First-principles data

Calculations on the (001) surface of Pt5Ni7 (C2/m) (16.4 Å film) with HSE06 yield a computed E_gap of 0.00 eV.

With PBEsol, we obtain for a Ni3Fe2Mn(010) slab (Amm2) (3.4 Å thick film) a computed E_gap of 0.00 eV.

Calculations on a NiHf2Si2(100) slab (P4/mbm) (6.1 Å thick film) with mBEEF (remark: doubtful: the gap is so narrow that the bands may be crossed or inverted) yield a computed E_gap of 0.11 eV.

Calculations on NiRuScSi2 (I-4m2) with HSE12s yield a computed E_gap of 0.00 eV.

Calculations on a freestanding sheet of ZnAs2F12 (P-1) (1 monolayer) with r2SCAN+D3(BJ) yield a computed E_gap of 5.53 eV.

Calculations on the (010) surface of Cs2Pb2STe2 (C2/m) (5.2 Å film) with PBEsol yield a computed E_gap of 1.64 eV.

With r2SCAN, we obtain for an Al5Co4Si(010) slab (C2/m) (7.9 Å thick film) a computed E_gap of 0.00 eV.

Calculations on PdRh2Ru (R-3m) with HSE12 yield a computed E_gap of 0.00 eV.

Calculations on Mo5Al2 (R-3m) with LDA yield a computed E_gap of 0.00 eV.

Calculations on InRh2Y3 (P4/mmm) with vdW-DF2 yield a computed E_gap of 0.00 eV.

Calculations on a W2TaB4(100) slab (Immm) (7.7 Å thick film) with HSE06 yield a computed E_gap of 0.00 eV.

With r2SCAN, we obtain for a Ga4V2Hf(101) slab (I4/mmm) (8.0 Å thick film) a computed E_gap of 0.00 eV. In experiments on bulk Ga4V2Hf (I4/mmm), the band gap is 0 eV (a metal, no gap).

Calculations on UBC (Cmcm) with r2SCAN yield a computed E_gap of 0.00 eV.

With r2SCAN, we obtain for a Zn3Hf2(001) slab (Cmcm) (8.4 Å thick film) a computed E_gap of 0.00 eV.

Calculations on Pt8W (I4/mmm) with r2SCAN+SOC yield a computed E_gap of 0.00 eV.

With HISS, we obtain for a Ga3MgBa(100) slab (I-4m2) (11.3 Å thick film) a computed E_gap of 0.00 eV.

Calculations on a (110) film of Ir2CoZn (about 8 Å thick, with Ru for the outermost Co) with HSE06 yield a computed E_gap of 0.00 eV.

With HSE06, we obtain for a (010) film of ScBiS2 (about 7 Å thick ({11-20} on the underlying hexagonal axes)) (remark: doubtful) a computed E_gap of 0.45 eV.

With HLE17, we obtain for an IrV9(100) slab (C2/m) (12.0 Å thick film) a computed E_gap of 0.00 eV.

Calculations on MgNi2Te3 (P6322) with WC yield a computed E_gap of 0.00 eV.

With HSE06, we obtain for Pb3CuNb12 (Fm-3) a computed E_gap of 0.00 eV.

With r2SCAN, we obtain for Ga3AlPN2As (Pm) a computed E_gap of 0.16 eV.

Calculations on a sheet of HfS2 (R-3m) (2 layers) with rVV10 yield a computed E_gap of 1.18 eV. Experimentally, HfS2 (P-3m1) has a band gap of 1.96 eV (n-type).

With HSE06, we obtain for a (100) thin film of Zn8Ir (approx. thickness: 8 Å, orientation: {110} (parent cubic basis)) a computed E_gap of 0.00 eV.

With HISS+SOC, we obtain for BiHgAs (P3m1) a computed E_gap of 0.00 eV.

Calculations on FeMoCr (Cmmm) with vdW-DF yield a computed E_gap of 0.00 eV.

Calculations on TaCu2LiSe3S (Cm) with PBEsol yield a computed E_gap of 1.58 eV.

Calculations on a (101) thin film of Ir2Ti2Mg (thickness: approx. 11 Å, indexing: ordered cell, substitution: Ru for outermost Ir) with HSE06 yield a computed E_gap of 0.00 eV.

Calculations on BiCdRbBr2Cl4 (C2) with DD-r2SCANH yield a computed E_gap of 6.07 eV.

With r2SCAN, we obtain for Al8Cu2AgNi3 (Pm) a computed E_gap of 0.00 eV.

With HSE06, we obtain for AlGaInP3 (Cmc21) a computed E_gap of 2.22 eV.

Calculations on LaScO3 (P-6m2) with HSE06 yield a computed E_gap of 2.92 eV. In the lab, LaScO3 (Pnma) shows a band gap of 6.0 eV (onset of optical conductivity).